Calculated properties

Pb2HfNbO6 (P4/mmm) by PBEsol => DOS within ~0.2 eV of E_F 0.364 states/eV per atom
O6PtSeSr2 (C2/m, no. 12), on the lattice of Sr2PtTeO6 by PBEsol => low-frequency dielectric constant 12
Ag2ZnGeS4 (I-4), -0.75% biaxial strain in the (001) plane by LDA => lattice parameter a 5.519 angstrom, lattice parameter c 10.54 angstrom, mass per unit volume 4.986 g/cm^3, ⟨d_NN⟩ 2.296 angstrom, shortest Ag–X distance (X in the first shell) 2.447 angstrom, distance from silver to the furthest atom in its first coordination sphere 2.467 angstrom [lab value: unstrained Ag2ZnGeS4 (tetragonal): density 4.6799 g/cm³ (calculated from X-ray lattice parameters)]
As2Ga5InN4 (P3m1, no. 156) by r²SCAN => DOS within ~0.4 eV of E_F 0.118 states/eV per atom
CoCs2F6Tl (C2/m, no. 12) by r²SCAN => magnetic moment per atom 0.4 μ_B/atom
Ta2SnS6, sheet by LDA => DOS within ~0.2 eV of E_F 0.200 states/eV per atom
AlGa3Sb4 (Cm, no. 8), +2.4% biaxial strain in the (001) plane by MACE-MPA-0 (machine-learned potential) => atomic volume 31 Å3/atom
BaFe2Al9 (P6/mmm), -1.5% biaxial strain in the (0001) plane, other dimensions held by PBE => ⟨d_NN⟩ 2.515 angstrom, shortest Fe–X distance (X in the first shell) 2.276 angstrom, distance from iron to the furthest atom in its first coordination sphere 2.543 angstrom
B8 BaO, +0.5% biaxial strain in the (0001) plane by PBE (remark: without LO-TO splitting) => ω_max(Γ) 409 cm^-1 [lab value: unstrained BaO (Fm-3m): highest zone-centre phonon 146 cm⁻¹ (infrared TO mode)]
BaBiCl8La (C2, no. 5), +2% uniaxial strain along [010] by PBEsol => computed energy band gap 3.1 eV
CaZn2N2 (P-3m1) by HSE06+D3(BJ) => computed direct gap E_g,dir 1.738 eV [lab value: band gap 1.9 eV (crystalline CaZn2N2, powder, 300 K, optical absorption)]
AlGa3O6 (Cm, no. 8), +0.75% uniaxial strain along [001] by SevenNet-0 (machine-learned potential) => atomic volume 11 Å3/atom
HfN2Ti (P4/mmm, no. 123), at 4 GPa by PBEsol => relative volume change -1.332 %
SeZr (Fm-3m, no. 225), on the lattice of TbSe by PBEsol => computed energy band gap 0.0 eV
CdSeSnTe (Pm, no. 6), on the lattice of SnGeSeTe by r²SCAN+rVV10 => computed energy band gap 0.0 eV
S4SnZr (P-3m1, no. 164) by LDA => m_e* 0.47 m_e